Computed values

PET-OMat-S (machine-learned potential) run on Mg4NiCu intermetallic in I422 (remark: without LO-TO splitting) finished: highest Γ-point phonon frequency = 272 cm⁻¹
BEEF-vdW run on ordered InSb0.75P0.25 in Cm (remark: without LO-TO splitting) finished: highest Γ-point phonon frequency = 260 cm⁻¹
PET-OMat-S (machine-learned potential) run on ordered Ta0.5Nb0.5P in Pmm2, under biaxial strain of +1.5% in the (010) plane (remark: without LO-TO splitting) finished: highest Γ-point phonon frequency = 379 cm⁻¹
DFT-PBEsol run on Ba3CoN2O in P4/mmm (remark: without LO-TO splitting) finished: highest Γ-point phonon frequency = 787 cm⁻¹
DFT-PBEsol run on Na2InLaIBr5 in P1 (remark: without LO-TO splitting) finished: highest Γ-point phonon frequency = 162 cm⁻¹
PET-OMAD-S (machine-learned potential) run on Pt2CoAl3 intermetallic in P4/mmm, ε_[110] = -1.5%, uniaxial (remark: without LO-TO splitting) finished: highest Γ-point phonon frequency = 346 cm⁻¹
DFT-HSE06 run on Gd3CsNa2S6 (gadolinium cesium sodium sulfide) in C2/m (remark: without LO-TO splitting) finished: highest Γ-point phonon frequency = 280 cm⁻¹
DFT-HSE06 run on RbBa2O6At in R-3 (remark: without LO-TO splitting) finished: highest Γ-point phonon frequency = 669 cm⁻¹
DFT-r2SCAN run on Nb3WMo4 intermetallic in P4/mmm (remark: without LO-TO splitting) finished: highest Γ-point phonon frequency = 260 cm⁻¹
DFT-PBEsol run on Cu2CdIn2Se5 (copper cadmium indium selenide) in Cm (remark: without LO-TO splitting) finished: highest Γ-point phonon frequency = 222 cm⁻¹
DFT-PBEsol run on Y2VAu3 intermetallic in R-3m (remark: without LO-TO splitting) finished: highest Γ-point phonon frequency = 239 cm⁻¹
DFT-PBEsol run on YScAuAg intermetallic in F-43m (remark: without LO-TO splitting) finished: highest Γ-point phonon frequency = 184 cm⁻¹
DFT-PBEsol run on Rb4SnP2 in R-3m (remark: without LO-TO splitting) finished: highest Γ-point phonon frequency = 296 cm⁻¹
DFT-r2SCAN run on ScSbO4 in C2/m (remark: without LO-TO splitting) finished: highest Γ-point phonon frequency = 863 cm⁻¹
vdW-DF run on rock-salt YN in Fm-3m (remark: without LO-TO splitting) finished: highest Γ-point phonon frequency = 170 cm⁻¹
MACE-MPA-0 (machine-learned potential) run on Cd4Hg2S4TeSe in P1 (remark: without LO-TO splitting) finished: highest Γ-point phonon frequency = 252 cm⁻¹
HSE06+D3(BJ) run on Sc3VO4Br4 in Fmm2, 6 GPa (remark: without LO-TO splitting) finished: highest Γ-point phonon frequency = 721 cm⁻¹
PET-MAD-S 1.6 (machine-learned potential) run on CaPt3P (calcium platinum phosphide) in P4mm (remark: without LO-TO splitting) finished: highest Γ-point phonon frequency = 431 cm⁻¹
DFT-PBEsol run on YHfPt4Zn2 intermetallic in P-6m2 (remark: without LO-TO splitting) finished: highest Γ-point phonon frequency = 216 cm⁻¹
HSEsol run on ZrIn3 intermetallic in I4/mmm (remark: without LO-TO splitting) finished: highest Γ-point phonon frequency = 193 cm⁻¹
DFT-r2SCAN run on CaNiBN in P4/nmm (remark: without LO-TO splitting) finished: highest Γ-point phonon frequency = 1257 cm⁻¹
DFT-r2SCAN run on CaLa2Cu intermetallic in R-3m (remark: without LO-TO splitting) finished: highest Γ-point phonon frequency = 137 cm⁻¹
DFT-r2SCAN run on BaCaIrAgN in Imma, under biaxial strain of +0.5% in the (001) plane (remark: without LO-TO splitting) finished: highest Γ-point phonon frequency = 822 cm⁻¹
DFT-PBEsol run on MgScPtRh intermetallic in F-43m (remark: without LO-TO splitting) finished: highest Γ-point phonon frequency = 303 cm⁻¹
DFT-r2SCAN run on Ba3SrNb2O9 (barium strontium niobium oxide) in P-3m1, ε_[11-20] = +1%, uniaxial (remark: without LO-TO splitting) finished: highest Γ-point phonon frequency = 828 cm⁻¹
DFT-r2SCAN run on dolomite CaMgC2O6, ε_[0001] = +1%, uniaxial (remark: without LO-TO splitting) finished: highest Γ-point phonon frequency = 1453 cm⁻¹; vs observed: unstrained CaMgC2O6 (R-3): highest zone-centre phonon 1441 cm⁻¹ (295 K, Raman)
PET-OMat-S+D3(BJ) (machine-learned potential) run on B4 MgSe, ε_[1-100] = +1.5%, uniaxial (remark: without LO-TO splitting) finished: highest Γ-point phonon frequency = 293 cm⁻¹
DFT-r2SCAN run on HfSn2PtS8 (hafnium tin platinum sulfide) in C2/m, under biaxial strain of +1.5% in the (100) plane (remark: without LO-TO splitting) finished: highest Γ-point phonon frequency = 339 cm⁻¹
rVV10 run on In4Se3S in R3m, -0.5% uniaxial strain along [11-20] (remark: without LO-TO splitting) finished: highest Γ-point phonon frequency = 247 cm⁻¹
DFT-r2SCAN run on TlBiF4 in P4/mmm (remark: without LO-TO splitting) finished: highest Γ-point phonon frequency = 373 cm⁻¹
DFT-HSE06 run on γ-SrRh2As2, +3.6% [001] uniaxial strain, lateral dimensions fixed (remark: without LO-TO splitting) finished: highest Γ-point phonon frequency = 253 cm⁻¹
AM05 run on CuAlSnTe4 (copper aluminum tin telluride) in I-4 (remark: without LO-TO splitting) finished: highest Γ-point phonon frequency = 308 cm⁻¹